Simulation summary

Task: estimate the HSE06@PBE result for BSb (F-43m).
Answer: calculated VBM–CBM gap 1.22 eV

Task: estimate the PBEsol result for TaWCu2 (Fm-3m).
Answer: lowest zone-center optical phonon frequency (negative if imaginary) 108.7 1/cm

Q: What does r²SCAN give for hexagonal BaAlSi (P-6m2, No. 187)?
A: The heat of formation is -0.47 eV/atom.

Task: estimate the r2SCAN+D3(BJ) result for brucite MgH2O2 (+2.4% shear strain between [11-20] and [1-100]).
Answer: energy difference ΔE with respect to the unstrained lattice 0.916 meV per atom and τ 1.591 GPa

Q: What does PET-OMAD-S (machine-learned potential) give for trigonal CaZn2Sb2 (P-3m1, No. 164)?
A: The volume per atom is 24.7 Å³/atom.
Experimentally, it has a volume of 25.50 Å³/atom (diffraction).

Q: What does MACE-MPA-0 (machine-learned potential) give for cubic WRuSi (F-43m, No. 216)?
A: The isotropic shear modulus μ (Hill approximation) is 78.80 GPa, the VRH-averaged elastic modulus E is 215.3 GPa, the c11 is 353.8 GPa, the c12 is 225.8 GPa, the c44 is 90.57 GPa and the Poisson's ratio (Voigt–Reuss–Hill average) is 0.366.

Task: estimate the vdW-DF2 result for body-centered cubic Na (+0.5% biaxial strain in the (110) plane).
Answer: volume per atom 35.6 Å³/atom
In experiments on unstrained Na (Im-3m), the volume is 37.71 Å³/atom (5 K, diffraction).

Task: estimate the PBEsol result for MgZnSe2 (P3m1).
Answer: directionally averaged hole effective mass (harmonic mean) 0.334 m0, isotropic shear modulus μ (Hill approximation) 19.20 GPa, VRH-averaged elastic modulus E 51.59 GPa, c11 82.40 GPa and c12 43.22 GPa

Q: What does PBE0 give for AlSb (at 1 GPa)?
A: The calculated smallest direct gap is 3.244 eV.
When AlSb (F-43m) at ambient pressure is measured, the smallest direct gap is 2.2 eV.

Q: What does LDA give for trigonal MgGeN2 (P3m1, No. 156) (-0.8% biaxial strain in the (0001) plane)?
A: The volume per atom is 11.7 Å³/atom.

Q: What does PBEsol give for rocksalt ZnO (Fm-3m, No. 225) (at 6 GPa)?
A: The directionally averaged hole effective mass (harmonic mean) is 0.744 m0, the isotropic shear modulus μ (Hill approximation) is 77.33 GPa, the VRH-averaged elastic modulus E is 207.1 GPa, the c11 is 306.1 GPa and the c12 is 168.9 GPa.
Measurements on ZnO (P63mc) at ambient pressure find a hole mass of 0.59 m_e (overall value) and a Young's modulus of 123.5 GPa (ceramic, pore-free). Measurements on ZnO (zincite, P63mc) at ambient pressure find a shear modulus of 44.2 GPa (polycrystal, 298 K, 99% dense, ultrasonic interferometry).

Q: What does PBEsol give for cubic LiCu2Al (Fm-3m, No. 225)?
A: The heat of formation is -0.21 eV/atom.

Task: estimate the PBEsol result for wurtzite BeO (at 10 GPa).
Answer: volume per atom 6.6 Å³/atom
As measured, BeO (P63mc) at ambient pressure has a volume of 6.90 Å³/atom (diffraction).

Q: What does HSE06@PBE give for β-NaN3 (+3% uniaxial strain along [11-20], other dimensions held)?
A: The calculated smallest direct gap is 5.729 eV.

Q: What does PBEsol give for hcp Hf (P63/mmc, No. 194) (at 4.5 GPa)?
A: The volume per atom is 20.8 Å³/atom.
Experiment gives Hf (P63/mmc) at ambient pressure a volume of 22.38 Å³/atom (diffraction).

Task: estimate the PET-OMat-S (machine-learned potential) result for orthorhombic Ru3Al (Immm, No. 71).
Answer: isotropic shear modulus μ (Hill approximation) 114.9 GPa, VRH-averaged elastic modulus E 297.7 GPa, Poisson's ratio (Voigt–Reuss–Hill average) 0.296, longitudinal wave speed cL in a polycrystal 6.301 km s⁻¹, transverse acoustic velocity vT in polycrystalline form 3.394 km s⁻¹ and θD from the mean sound velocity 471.0 K

Q: What does LDA give for 1T-LiTiS2 (P-3m1)?
A: The volume per atom is 14.8 Å³/atom.
Experimentally, LiTiS2 (P-3m1) has a volume of 16.03 Å³/atom (diffraction).

Task: estimate the r²SCAN result for trigonal PtCuAl (P3m1, No. 156).
Answer: heat of formation -0.37 eV/atom

Task: estimate the r²SCAN result for trigonal VNbC (P3m1, No. 156) (remark: without LO-TO splitting).
Answer: highest phonon wavenumber at q = 0 (without LO–TO splitting) 633 1/cm

Task: estimate the PBE result for cubic HgF2 (Fm-3m, No. 225).
Answer: directionally averaged hole effective mass (harmonic mean) 2.863 m0

Q: What does revPBE give for Al (Fm-3m) (+0.5% uniaxial strain along [110])?
A: The N(E) within ~0.2 eV of EF is 0.386 states/eV per atom, the Fermi velocity averaged over the Fermi surface is 14.93 10⁵ m/s, the direction-averaged Drude plasma frequency is 12.42 eV, the product of resistivity and electron mean free path, averaged over directions is 5.043 10⁻¹⁶ Ω m², the energy difference ΔE with respect to the unstrained lattice is 0.253 meV per atom and the uniaxial normal stress (compression negative) is 0.747 GPa.
As measured, unstrained Al (Fm-3m) has a plasma energy of 15.3 eV (Drude fit to optical data) and a product of resistivity and mean free path of 7.6 10⁻¹⁶ Ω m² (single crystal, by Fuchs' model, residual resistivity against thickness).

Q: What does PBEsol give for cubic antiperovskite Ca3SnN?
A: The ρ is 3.700 g/cm3, the mean NN distance is 2.622 angstrom, the lattice constant a is 4.842 angstrom and the average distance from the Sn site to its 12 nearest neighbors is 3.424 angstrom.
As measured, it has a = 4.946 Å (powder X-ray diffraction).

Q: What does LDA give for rock-salt MgSe (Fm-3m)?
A: The direction-averaged optical dielectric constant is 6.739, the long-wavelength refractive index n∞ averaged over polarisation directions is 2.596 and the refractive index difference ne − no is 0.000.
Measurements on MgSe (Fm-3m) find an electronic permittivity of 5.95 (rock-salt) and a refractive index of 2.44 (rock salt, at 589 nm).

Q: What does PBE give for Li3Sb (Fm-3m) (at 1.5 GPa)?
A: The volume per atom is 16.9 Å³/atom.
As measured, Li3Sb (Fm-3m) at ambient pressure has a volume of 17.64 Å³/atom (diffraction).

Q: What does GFN1-xTB (tight binding) give for tetragonal ordered Ge0.75Si0.25 (P-4m2, No. 115) (+3% uniaxial strain along [001])?
A: The energy difference ΔE with respect to the unstrained lattice is 4.868 meV per atom and the uniaxial normal stress (compression negative) is 2.246 GPa.

Q: What does PET-MAD-S 1.6 (machine-learned potential) give for O3-NaRhO2 (+1% biaxial strain in the (0001) plane)?
A: The energy difference ΔE with respect to the unstrained lattice is 1.708 meV per atom and the mean in-plane normal stress in the tension-positive convention is 2.538 GPa.

Task: estimate the PBEsol result for rutile SnO2 (P42/mnm, No. 136) (+0.75% biaxial strain in the (001) plane) (remark: without LO-TO splitting).
Answer: highest phonon wavenumber at q = 0 (without LO–TO splitting) 721 1/cm
In experiments on unstrained SnO2 (rutile, P42/mnm), the highest zone-centre phonon is 777 cm⁻¹ (single crystal, B2g mode).

Task: estimate the PBEsol result for wurtzite ZnS (P63mc, No. 186) (-3% uniaxial strain along [0001], other dimensions held).
Answer: mean NN distance 2.291 angstrom, min. S–1NN distance 2.291 angstrom and longest center-to-vertex distance in the S coordination polyhedron 2.300 angstrom

Task: estimate the non-SCC DFTB (tight binding) result for β-cristobalite SiO2 (I-42d, No. 122) (+2% biaxial strain in the (001) plane).
Answer: energy difference ΔE with respect to the unstrained lattice 1.399 meV per atom and mean in-plane normal stress in the tension-positive convention 0.799 GPa

Q: What does r²SCAN give for hexagonal Zr2RuN (P63/mmc, No. 194) (remark: without LO-TO splitting)?
A: The highest phonon wavenumber at q = 0 (without LO–TO splitting) is 492 1/cm.

Task: estimate the PBEsol result for phi-AgIn2 (I4/mcm, No. 140) (+1% biaxial strain in the (001) plane, other dimensions held).
Answer: ab-plane electron-phonon resistivity at 300 K 10.76 μΩ cm, c-axis ρe-ph at 300 K 11.99 μΩ cm, λ 0.663 and mean free path le of conduction electrons at 300 K 9.059 nm

Q: What does LDA give for M'-YTaO4 (P2/c, No. 13)?
A: The directionally averaged hole effective mass (harmonic mean) is 1.796 m0.